{"compound": "ScIn3Cu4O8", "space_group": "P2/m", "system": "on the lattice of Cu4In3GaO8", "method": "DFT (LDA)", "theoretical band gap [eV]": 0.77}
{"compound": "Co3Mo3Ta2", "space_group": "Amm2", "method": "DFT-PBE", "theoretical band gap [eV]": 0.00}
{"compound": "TiS2", "system": "2D sheet, on the lattice of SnS2", "method": "DFT-PBEsol", "theoretical band gap [eV]": 0.62}
{"compound": "MgSO4", "space_group": "Cmcm", "system": "-0.75% uniaxial strain along [010]", "method": "DFT-PBEsol", "theoretical band gap [eV]": 5.65}
{"compound": "cubic TiSrO3", "space_group": "Pm-3m", "system": "+2.4% uniaxial strain along [110], other dimensions held", "method": "DFT-HSE06", "theoretical band gap [eV]": 3.20, "measured": "unstrained TiSrO3 (Pm-3m): band gap = 3.2 eV (powder, photoelectrochemical photocurrent spectrum)"}
{"compound": "W4SeTe7", "space_group": "P3m1", "system": "-2% uniaxial strain along [1-100]", "method": "HSE06@PBE", "theoretical band gap [eV]": 0.96}
{"compound": "InCu2YO4", "space_group": "C2/m", "method": "DFT-HSE06", "theoretical band gap [eV]": 2.53}
{"compound": "Al2Mg3N4", "space_group": "C2/c", "system": "-1.5% biaxial strain in the (010) plane", "method": "HSE06@PBE", "theoretical band gap [eV]": 4.15}
{"compound": "SrS", "space_group": "Fm-3m", "system": "on the lattice of CaS", "method": "HSE06@PBE", "theoretical band gap [eV]": 3.01, "measured": "unstrained SrS (face-centred cubic, Fm-3m): band gap = 4.3 eV"}
{"compound": "Ti6SiSb", "space_group": "P-6m2", "system": "at 7.5 GPa", "method": "revTPSS", "theoretical band gap [eV]": 0.00}
{"compound": "NbScSr2O6", "space_group": "Amm2", "system": "-3% biaxial strain in the (010) plane", "method": "DFT-PBEsol", "theoretical band gap [eV]": 1.16}
{"compound": "TiTaCN", "space_group": "P4/mmm", "method": "WC", "theoretical band gap [eV]": 0.00}
{"compound": "Cd5SeTe4", "space_group": "I4/mmm", "system": "+2% uniaxial strain along [110], other dimensions held", "method": "DFT-PBEsol", "theoretical band gap [eV]": 0.00, "measured": "unstrained Cd5SeTe4 (alloy, F-43m): band gap = 1.43 eV (photoluminescence)"}
{"compound": "W2ZnCdO8", "space_group": "P2", "system": "+1% uniaxial strain along [010]", "method": "HSE06@PBE", "theoretical band gap [eV]": 4.68}
{"compound": "YSc2InN4", "space_group": "Pmm2", "system": "-1% biaxial strain in the (001) plane", "method": "DFT-PBEsol", "theoretical band gap [eV]": 0.58}
{"compound": "NaSi2N3", "space_group": "Cmc21", "method": "PBEsol+D3", "theoretical band gap [eV]": 4.26}
{"compound": "PbSe", "system": "2D sheet", "method": "r²SCAN+rVV10", "theoretical band gap [eV]": 1.55}
{"compound": "HfNbO4", "space_group": "Cmmm", "method": "DFT-r2SCAN", "theoretical band gap [eV]": 0.00}
{"compound": "NiCoMo2", "space_group": "P2/m", "system": "on the lattice of Fe2CoNi", "method": "DFT-PBEsol", "theoretical band gap [eV]": 0.00}
{"compound": "Au3PtZrLu", "space_group": "Cm", "system": "at 4 GPa", "method": "revPBE", "theoretical band gap [eV]": 0.00}
{"compound": "ZnSnTe2", "system": "2D sheet", "method": "DFT-PBEsol", "theoretical band gap [eV]": 0.22}
{"compound": "8H-SiC", "system": "-1.5% biaxial strain in the (0001) plane", "method": "PBE+D3(BJ)", "theoretical band gap [eV]": 1.92, "measured": "unstrained SiC (8H, P63mc): band gap = 2.86 eV (indirect, exciton gap)"}
{"compound": "Pd3Mn3AsP2", "space_group": "P-6", "method": "DFT-PBEsol", "theoretical band gap [eV]": 0.00}
{"compound": "sodalite-type Al6Cd4O12S", "method": "DFT-r2SCAN", "theoretical band gap [eV]": 3.22}